ScFe₆Sn₆ (P6/mmm) was studied in DFT (r2SCAN), where its largest on-site spin moment (sphere-integrated) equals 2.70 Bohr magnetons and its min E(other magnetic orders) − min E(altermagnetic orders) equals -302 meV per magnetic atom.
FeRh₅ (C2/m) was studied in DFT (r2SCAN), where its largest on-site spin moment (sphere-integrated) equals 3.33 Bohr magnetons.
Within r2SCAN+U, La4Cu2ZnMoO12 (C2/m) is found to have a largest on-site spin moment (sphere-integrated) of 0.62 Bohr magnetons and a min E(other magnetic orders) − min E(altermagnetic orders) of -0.3 meV per magnetic atom.
Ca₂NiN₂ (I4/mmm) was studied in DFT (r2SCAN), where its largest on-site spin moment (sphere-integrated) equals 1.09 Bohr magnetons.
Within r2SCAN+rVV10, CrSbSe₄ (C2/m) is found to have a largest on-site spin moment (sphere-integrated) of 2.81 Bohr magnetons.
Within r2SCAN+U, Ruddlesden-Popper dicalcium manganate (I4₁/acd) is found to have a largest on-site spin moment (sphere-integrated) of 2.50 Bohr magnetons, a mean spin splitting ⟨ΔE_s⟩ of the filled bands (topmost 1 eV) of 0.017 eV, a mean spin splitting ⟨ΔE_s⟩ of the empty bands (lowest 1 eV) of 0.017 eV and a min E(other magnetic orders) − min E(altermagnetic orders) of 0.0 meV per magnetic atom. Experiment gives it an ordered moment of 2.6 μB (for Mn, 1.5 K, neutron powder diffraction).
BaLaFe2O6 (P4/mmm) was studied in r2SCAN+U, where its largest on-site spin moment (sphere-integrated) equals 3.74 Bohr magnetons.
Within r2SCAN+U, CuCrIrO6 (Cc) is found to have a largest on-site spin moment (sphere-integrated) of 1.66 Bohr magnetons, a mean spin splitting ⟨ΔE_s⟩ of the filled bands (topmost 1 eV) of 0.031 eV, a mean spin splitting ⟨ΔE_s⟩ of the empty bands (lowest 1 eV) of 0.036 eV and a min E(other magnetic orders) − min E(altermagnetic orders) of -10 meV per magnetic atom.
Within r2SCAN+U, NaCaMnO4 (Cmcm) is found to have a largest on-site spin moment (sphere-integrated) of 1.51 Bohr magnetons.
Tl2WBr4Cl2 (C2/m) was studied in r2SCAN+U+rVV10, where its largest on-site spin moment (sphere-integrated) equals 1.25 Bohr magnetons.
Within DFT (r2SCAN), Mn₂₄Ru₅ (C2) is found to have a largest on-site spin moment (sphere-integrated) of 3.59 Bohr magnetons, a mean spin splitting ⟨ΔE_s⟩ of the filled bands (topmost 1 eV) of 0.027 eV, a mean spin splitting ⟨ΔE_s⟩ of the empty bands (lowest 1 eV) of 0.025 eV, a maximal spin polarization P of the charge current of 14 % and a min E(other magnetic orders) − min E(altermagnetic orders) of 6.0 meV per magnetic atom.
Within DFT (r2SCAN), Ba₂Fe₅Ge₄ (P1̄) is found to have a largest on-site spin moment (sphere-integrated) of 2.86 Bohr magnetons.
nickel carbonate (Pna2₁) was studied in r2SCAN+U, where its largest on-site spin moment (sphere-integrated) equals 1.71 Bohr magnetons and its min E(other magnetic orders) − min E(altermagnetic orders) equals -7.0 meV per magnetic atom. In the lab, NiCO3 (R-3c) shows an ordered moment of 1.9 μB (for Ni, at 4.5 K, by neutron diffraction, on a powder).
Within r2SCAN+U, AuV2O6 (P-1) is found to have a largest on-site spin moment (sphere-integrated) of 0.37 Bohr magnetons.
ScTi₅Ga₃ (P6₃/mcm) was studied in DFT (r2SCAN), where its largest on-site spin moment (sphere-integrated) equals 0.84 Bohr magnetons, its mean spin splitting ⟨ΔE_s⟩ of the filled bands (topmost 1 eV) equals 0.019 eV, its mean spin splitting ⟨ΔE_s⟩ of the empty bands (lowest 1 eV) equals 0.022 eV and its maximal spin polarization P of the charge current equals 0.0 %.
Sc₃Co₄P₄ (Immm) was studied in DFT (r2SCAN), where its largest on-site spin moment (sphere-integrated) equals 0.54 Bohr magnetons and its min E(other magnetic orders) − min E(altermagnetic orders) equals -2.6 meV per magnetic atom.
CsRhTeO₆ (P312) was studied in DFT (r2SCAN), where its largest on-site spin moment (sphere-integrated) equals 0.87 Bohr magnetons.
CrPd₆Sn (P4/mmm) was studied in DFT (r2SCAN), where its largest on-site spin moment (sphere-integrated) equals 3.40 Bohr magnetons.
Cr₂RhC (R3m) was studied in DFT (r2SCAN), where its largest on-site spin moment (sphere-integrated) equals 1.67 Bohr magnetons.
U₃Ga₅ (Cmcm) was studied in DFT (r2SCAN), where its largest on-site spin moment (sphere-integrated) equals 2.47 Bohr magnetons and its min E(other magnetic orders) − min E(altermagnetic orders) equals -51 meV per magnetic atom.
MnInF₅ (Immm) was studied in r2SCAN+U, where its largest on-site spin moment (sphere-integrated) equals 4.10 Bohr magnetons.
Within r2SCAN+rVV10, Rb₇Mn₁₂Sb₁₂ (C2/m) is found to have a largest on-site spin moment (sphere-integrated) of 4.17 Bohr magnetons.
NaEu₃(SO₄)₄ (Pm) was studied in DFT (r2SCAN), where its largest on-site spin moment (sphere-integrated) equals 6.51 Bohr magnetons.
Cs2CuF5 (P4/mmm) was studied in DFT (r2SCAN), where its largest on-site spin moment (sphere-integrated) equals 1.15 Bohr magnetons.
CaNiSi₂O₆ clinopyroxene was studied in r2SCAN+U, where its largest on-site spin moment (sphere-integrated) equals 1.73 Bohr magnetons.
Within DFT (r2SCAN), α-Cu3V2O8 (P-1) is found to have a largest on-site spin moment (sphere-integrated) of 0.67 Bohr magnetons.
Within DFT (r2SCAN), Co2AgZn9 (P4/mmm) is found to have a largest on-site spin moment (sphere-integrated) of 1.38 Bohr magnetons.
MnAl2Te4 (I-4) was studied in r2SCAN+rVV10, where its largest on-site spin moment (sphere-integrated) equals 4.38 Bohr magnetons.
VNi₂Pt (I4/mmm) was studied in DFT (r2SCAN), where its largest on-site spin moment (sphere-integrated) equals 0.74 Bohr magnetons.
Within DFT (r2SCAN), UCo2Ge2 (C2/m) is found to have a largest on-site spin moment (sphere-integrated) of 2.04 Bohr magnetons.
FrGdSe2 (R-3m) was studied in r2SCAN+rVV10, where its largest on-site spin moment (sphere-integrated) equals 6.99 Bohr magnetons.
Within r2SCAN+U+rVV10, cesium chromium triiodide (Pbcn) is found to have a largest on-site spin moment (sphere-integrated) of 3.72 Bohr magnetons, a mean spin splitting ⟨ΔE_s⟩ of the filled bands (topmost 1 eV) of 0.001 eV, a mean spin splitting ⟨ΔE_s⟩ of the empty bands (lowest 1 eV) of 0.003 eV and a min E(other magnetic orders) − min E(altermagnetic orders) of 1.1 meV per magnetic atom. As measured, it has an ordered moment of 3.16 μB (β, for Cr, 1.2 K, neutron diffraction).